Calculated properties

r2SCAN+rVV10 gives monoclinic Mg₂Zn₂SnWO₈ [#12] a formation energy of -2.12 eV atom⁻¹.
HSE06 hybrid DFT predicts that CuGaBr4 [I-4] has a computed band-gap energy of 3.41 eV.
As measured, GeS2 (I-42d) has a volume of 22.88 Å³/atom (diffraction). DFT (PBEsol) gives tetragonal GeS₂ (germanium disulphide) [#136] a mean atomic volume of 19.5 Å3/atom.
HSE06 hybrid DFT predicts that tetragonal HfRhPtIn [#119] (remark: doubtful: it includes the strain energy of another functional's geometry) has a formation energy of -1.00 eV atom⁻¹.